Band gap: theory against experiment

fischesserite (Ag3AuSe2)
- calculated, r2SCAN: 0.43 eV
- calculated, HSE06: 0.89 eV
- calculated, r²SCAN+rVV10: 0.45 eV
- expt.: 0.9 eV (powder, diffuse reflectance)

monoclinic Cu2SiS3
- calculated, PBE: 1.05 eV
- calculated, GW (G₀W₀@r²SCAN): 1.92 eV
- calculated, PBEsol: 1.20 eV
- expt.: 2.56 eV (powder)

EuAgSeF (P4/nmm)
- calculated, PBEsol: 0.00 eV
- calculated, r2SCAN: 0.00 eV
- calculated, HSE06: 1.15 eV
- expt.: 2.11 eV (powder, diffuse reflectance spectroscopy)

face-centered cubic Xe
- calculated, LDA: 5.77 eV
- calculated, HSE06+D3: 7.38 eV
- calculated, HSE12: 7.76 eV
- expt.: 9.3 eV (exciton series limit in absorption and reflection)